Q: What does r²SCAN give for cubic ordered Zn$_{0.75}$Cd$_{0.25}$Se (P-43m)?
A: The E$_{f}$ is -0.8 eV per atom.

Q: What does GGA-PBEsol give for rhombohedral Sn$_{3}$MgSe$_{2}$Te$_{2}$ (R3m)?
A: The density ρ is 6.008 g cm⁻³, the average nearest-neighbour interatomic distance is 2.954 angstrom, the a-axis length is 4.268 angstrom, the unit-cell parameter c is 41.72 angstrom and the mean distance between the tin site and the 6 closest atoms is 3.058 angstrom.

Q: What does PET-OMat-S (machine-learned potential) give for triclinic In$_{3}$GaS$_{4}$Te$_{2}$ (P1)?
A: The volume is 31 Å³/atom.

Q: What does r²SCAN give for trigonal RbLiSnCl$_{6}$ (P312) (at 3 GPa)?
A: The calculated E$_{g}$ (direct) is 3.621 eV.

Q: What does GGA-PBEsol give for HgZn3STe3 (P3m1) (+0.8% biaxial strain in the (10-10) plane)?
A: The volume is 27 Å³/atom.

Task: estimate the DD-r2SCANH+SOC result for orthorhombic Cs$_{2}$SiP$_{2}$ (Ibam).
Answer: calculated E$_{g}$ 2.6 eV

Q: What does MACE-MPA-0 (machine-learned potential) give for orthorhombic LaTaTe$_{4}$ (Cmc2$_{1}$)?
A: The VRH shear modulus G is 15.41 GPa, the polycrystalline Young's modulus (Hill) is 40.75 GPa, the Poisson's ratio from the Hill-averaged bulk and shear moduli is 0.323, the longitudinal sound velocity v$_{l}$ (polycrystalline) is 2.877 km/s, the transverse wave speed c$_{T}$ in a polycrystalline solid is 1.472 km/s and the Debye temperature from elastic wave velocities is 154.2 K.

Q: What does r²SCAN give for Hf2Cr3Mn (R-3m)?
A: The lowest zone-center optical phonon frequency (negative if imaginary) is 162.2 1/cm.

Q: What does r²SCAN give for In2GaPSb2 (P3m1) (on the lattice of In2GaAsSb2)?
A: The lowest zone-center optical phonon frequency (negative if imaginary) is 27.09 1/cm.

Q: What does MACE-MPA-0 (machine-learned potential) give for tetragonal CaPdAlSi$_{2}$ (I-4m2)?
A: The volume is 18 Å³/atom.

Task: estimate the PBEsol+D3(BJ) result for Mg4S2SeTe (Pm).
Answer: E$_{f}$ -1.3 eV per atom

Task: estimate the LDA result for orthorhombic Cd$_{3}$Cu (Pmm2).
Answer: calculated E$_{g}$ 0.0 eV

Task: estimate the LDA result for tetragonal NbVAl$_{6}$ (P4/mmm).
Answer: volume 15 Å³/atom

Q: What does optB88-vdW give for Sr2Zn3Al5 (P-4m2) (remark: doubtful)?
A: The N(E) within ~0.2 eV of E$_{F}$ is 0.308 states/eV per atom.

Experiment gives unstrained Ca2CuO3 (Immm) a volume of 12.56 Å³/atom (diffraction).
Task: estimate the CHGNet 0.3.0 (machine-learned potential) result for orthorhombic dicalcium cuprate (Immm) (biaxially strained by -2% in the (100) plane).
Answer: volume 12 Å³/atom

Q: What does r²SCAN give for LaYCu2Se4 (P-3m1)?
A: The volume is 31 Å³/atom.

Q: What does GGA-PBEsol give for orthorhombic SnHf$_{2}$SiO$_{8}$ (Cmmm)?
A: The E$_{f}$ is -2.9 eV per atom.

Task: estimate the r²SCAN result for tetragonal SrMn$_{2}$Bi$_{2}$ (I4/mmm) (at 0.5 GPa) (remark: without LO-TO splitting).
Answer: highest Γ-point phonon frequency 190 1/cm

Task: estimate the PET-OMAD-S (machine-learned potential) result for tetragonal Cu$_{2}$AgVTe$_{4}$ (P-42m).
Answer: compression modulus 25 GPa

Task: estimate the OFR2 result for tetragonal IrCu$_{4}$Al$_{5}$ (P4/m).
Answer: calculated E$_{g}$ 0.0 eV

Q: What does GGA-PBEsol give for AlAu$_2$Ce (Fm$\bar{3}$m, cubic)?
A: The density ρ is 11.48 g cm⁻³, the average nearest-neighbour interatomic distance is 2.976 angstrom, the a-axis length is 6.873 angstrom and the mean distance between the aluminum site and the 8 closest atoms is 2.976 angstrom.

In the lab, unstrained YCuO2 (phase not stated) shows an optical gap of 3.5 eV.
Task: estimate the DD-RSH-CAM result for 2H-YCuO$_{2}$ (P6$_{3}$/mmc) (uniaxial strain ε = +1.6% along [0001]).
Answer: calculated E$_{g}$ 5.1 eV

Task: estimate the HSEsol+SOC result for YGa2Si2 (P-3m1).
Answer: volume 20 Å³/atom

Task: estimate the BLYP result for Hf10PbSi (C2/m).
Answer: N(E) within ~0.4 eV of E$_{F}$ 0.984 states/eV per atom

Q: What does LDA give for tetragonal La$_{2}$BiO$_{2}$ (I4/mmm) (shear strain of +3.38% between the [001] and [100] directions)?
A: The N(E) within ~0.2 eV of E$_{F}$ is 0.156 states/eV per atom, the strain energy is 2.237 meV per atom and the shear stress τ is 0.944 GPa.

Task: estimate the MACE-MPA-0 (machine-learned potential) result for YNbO4 (I41/amd).
Answer: lowest zone-center optical phonon frequency (negative if imaginary) 88.11 1/cm

Task: estimate the HISS result for tetragonal NiCu$_{2}$In (P4/mmm).
Answer: N(E) within ~0.2 eV of E$_{F}$ 0.293 states/eV per atom and mean magnitude of the group velocity on the Fermi surface 9.684 10⁵ m/s

Q: What does HSE give for tetragonal CeCuOS (P4/nmm) (remark: doubtful)?
A: The calculated E$_{g}$ is 2.2 eV.

Q: What does r²SCAN give for tetragonal K$_{2}$HgSiSe$_{4}$ (I-42m) (uniaxial strain ε = -1.2% along [001])?
A: The lowest zone-center optical phonon frequency (negative if imaginary) is 33.57 1/cm, the average electronic part of the relative permittivity is 5.199, the static refractive index n(0) averaged over directions is 2.280 and the birefringence (n$_{e}$ − n$_{o}$) is 0.434.

Task: estimate the PET-OMat-S (machine-learned potential) result for rhombohedral Pb$_{3}$MgSnS$_{5}$ (R3m).
Answer: volume 25 Å³/atom

Q: What does rVV10 give for triclinic MgCdGe$_{2}$P$_{3}$As (P1) (under uniaxial strain of +4.5% in the [010] direction, other dimensions fixed)?
A: The calculated E$_{g}$ (direct) is 0.641 eV.

Q: What does optB86b-vdW give for triclinic Al$_{2}$TeSeAt$_{2}$ (P-1) (remark: doubtful: it includes the strain energy of another functional's geometry)?
A: The excess enthalpy over a mechanical mixture of C2/m AlSeAt and C2/m AlTeAt is 3.342 meV per atom.